trigonal Hf2NbS3Te3 [P3m1], -3% biaxial strain in the (0001) plane, other dimensions held | r2SCAN+D3(BJ) | mean nearest-neighbour distance: 2.645 Å | shortest center-to-vertex distance in the Nb coordination polyhedron: 2.483 Å | longest Nb–X distance (X = first-shell neighbor): 2.483 Å
Li2CrI4 [C2/m] | HSE06 | maximum local spin moment: 3.773 Bohr magnetons
Ba3Nb2TiO9 [P-3m1] | PBEsol+DMFT | theoretical band gap: 0.00 eV
tetragonal LiAgTlAlS4 [I-4] | LMBJ | theoretical min. direct gap: 1.910 eV
trigonal Cu3Pb3Se5Te [P3m1] | r2SCAN | theoretical band gap: 0.00 eV
trigonal Ta3MoW2C3 [P3m1] | MACE-MPA-0 (machine-learned potential) | average volume per atom: 13.2 Å³ per atom
orthorhombic In2BSbAs2 [Imm2] | SevenNet-l3i5 (machine-learned potential) | min. optical phonon freq. at Γ (imag. as negative): 34.35 1/cm
tetragonal Ti3Mo5 [P4/mmm] | mBEEF (remark: doubtful: it includes the strain energy of another functional's geometry) | formation energy: -0.12 eV atom⁻¹
CoNi2PdGe4 [Pm] | PBEsol | average volume per atom: 13.7 Å³ per atom
hexagonal vanadium carbide [P63/mmc], started as NiAs type | PET-MAD-S 1.6 (machine-learned potential) | average volume per atom: 9.1 Å³ per atom [measured: VC (Fm-3m): volume = 9.14 Å³/atom (diffraction)]
tetragonal SrCu2O2 [I41/amd], +0.5% biaxial strain in the (110) plane | PBEsol | average volume per atom: 14.3 Å³ per atom
trigonal BaZnS2O8 [P-3] | RS-DDH | theoretical band gap: 8.98 eV
tetragonal Ba4Zr3O10 [I4/mmm], at 12 GPa | r2SCAN | average volume per atom: 14.6 Å³ per atom
hexagonal Nb3TiSi2Sn2 [P-6m2] | HSE06 (remark: doubtful: it includes the strain energy of another functional's geometry) | formation energy: -0.32 eV atom⁻¹
trigonal NbCo2NiSi5 [P3m1], +1% uniaxial strain along [1-100] | GFN1-xTB (tight binding) | average volume per atom: 14.6 Å³ per atom
TiReSe2Te2 [C2/m] | LDA | average DOS within approximately ±0.4 eV of the Fermi level: 0.456 states/eV per atom